Computed values

Within LAK, orthorhombic BiPSe4 (Cmcm) is found to have a mean electron mass of 0.77 m_e.

orthorhombic VMo4 (Fmmm) was studied in PET-OMAD-S (machine-learned potential), where its lowest optical phonon at the zone centre (negative if imaginary) equals 88.84 cm⁻¹.

Within PBEsol0, PbTiO3 (R3m) (+2% uniaxial strain along [0001]) is found to have a theoretical band gap of 4.09 eV.

Within LAK, In4PAs3 (R3m) (remark: doubtful: it includes the strain energy of another functional's geometry) is found to have an energy of formation of -0.43 eV/atom.

Within r2SCAN, orthorhombic TiW2NbSi4 (Pmm2) (uniaxial strain ∥ [010]: -1%) is found to have a lattice constant a of 3.133 Å, a lattice constant b of 7.866 Å, a lattice constant c of 4.840 Å, a density of 8.643 g/cm³, a mean distance to the nearest neighbour of 2.586 Å and a shortest distance from W to its first shell of neighbours of 2.562 Å.

Within MACE-MPA-0+D3(BJ) (machine-learned potential), rhombohedral InAlO3 (R32) (remark: without LO-TO splitting) is found to have a top optical phonon of 672 cm-1.

When InAs (wurtzite, P63mc) is measured, the band gap is 0.44 eV (nanostructure, 300 K, polarized photocurrent spectroscopy). wurtzite InAs (P6_3mc) was studied in rSCAN (remark: doubtful: the gap is so narrow that the bands may be crossed or inverted), where its theoretical smallest direct gap equals 0.106 eV.

orthorhombic VNbO4 (Cmmm) (under biaxial strain of +0.5% in the (001) plane) was studied in PBEsol, where its longest distance from Nb to its first shell of neighbours equals 2.000 Å and its strain normal to the (001) plane equals -0.427 %.

Within PBE, ErS (P63/mmc) is found to have a theoretical band gap of 0.00 eV.

monoclinic ordered PdGe0.5Si0.5 (P2_1/m) was studied in SevenNet-0 (machine-learned potential) (remark: without LO-TO splitting), where its top optical phonon equals 297 cm-1.

Within PBE+D3, Mg4CBr4 (I4/mmm) (at 1.5 GPa) (remark: doubtful) is found to have a hole mass (harmonic mean over directions) of 0.425 m_e.

Within MS2, monoclinic ordered Ge0.5Si0.5O2 (P2_1) is found to have a mean electron mass of 0.57 m_e.

rhombohedral ordered In0.2Ga0.8As (R3m) was studied in PET-OMat-S (machine-learned potential), where its energy of formation equals -0.29 eV/atom.

tetragonal ordered Ge0.5Sn0.5O (P4mm) was studied in PBEsol, where its volume equals 15.4 Å³/atom.

Within PBEsol, tetragonal ordered W0.75Mo0.25O3 (I4mm) (under biaxial strain of -1% in the (001) plane) (remark: doubtful) is found to have a mean electron mass of 0.23 m_e.

Within HSE06, rhombohedral SnHgSeTe (R3m) is found to have a theoretical band gap of 0.00 eV.